According to PBE, a FeB-type hafnium monosilicide(100) slab (d_slab = 10.3 Å) has a vacuum work function of 2.80 eV.

According to PBE, a beta-iron monoboride(001) slab (d_slab = 8.0 Å) has a vacuum work function of 4.69 eV. Measurements on FeB (Pnma) find a work function of 3.6 eV.

According to PBE, the (110) surface of RuNiGe2 (space group P4/mmm) (4.3 Å film) has a vacuum work function of 4.64 eV.

At the PBEsol level, a neutral Nb vacancy in a sheet of NbSe2 (36-atom cell) shows a vacuum work function of 5.53 eV.

According to LDA, an orthorhombic ordered W0.25Mo0.75(010) slab (space group Immm) (d_slab = 4.4 Å) has a vacuum work function of 4.71 eV.

According to WC, a hexagonal LaAuGe(11-20) slab (space group P6_3mc) (d_slab = 9.0 Å) has a vacuum work function of 3.20 eV.

According to HSEsol, a (001) film of ThGe2 (about 10 Å thick, with Sc for the outermost Th) (remark: doubtful: this k-mesh is coarse for a metal) has a vacuum work function of 3.96 eV.

At the PBE+rVV10L level, a nanosheet of tetragonal Fe2PBr (space group P4mm) (thickness 1 layer) (remark: doubtful) shows a vacuum work function of 5.51 eV.

According to r2SCAN, an orthorhombic Ba2PdO3(100) slab (space group Immm) (d_slab = 9.7 Å) has a vacuum work function of 2.34 eV.

At the r2SCAN level, a β-molybdenum disilicide(0001) slab (d_slab = 8.8 Å) shows a vacuum work function of 4.14 eV. Measurements on MoSi2 (I4/mmm) find a work function of 4.73 eV.

According to LDA, a (110) thin film of HfRu (film thickness ~9 Å) has a vacuum work function of 4.66 eV.

At the PBEsol level, a hexagonal tantalum digermanide(0001) slab (space group P6_222) (d_slab = 11.2 Å) shows a vacuum work function of 4.40 eV.

At the RPBE level, the (111) surface of K (space group Im-3m) (12.2 Å film) (remark: doubtful: the k-mesh, or the interpolation on it, may be too coarse) shows a vacuum work function of 2.00 eV. In the lab, K (Im-3m) shows a work function of 2.2 eV (photoelectric).

According to r²SCAN+rVV10, a tetragonal Zr2Au(100) slab (space group I4/mmm) (d_slab = 8.3 Å) has a vacuum work function of 3.49 eV.

At the PBE+D3(BJ) level, a nanosheet of rhombohedral tantalum disulfide (space group R-3m) (thickness 1 layer) shows a vacuum work function of 5.00 eV. Experimentally, TaS2 (P63/mmc) has a work function of 5.6 eV.

According to r²SCAN+rVV10, a rhombohedral NiAgAl2(11-20) slab (space group R-3m) (d_slab = 7.0 Å) has a vacuum work function of 4.54 eV.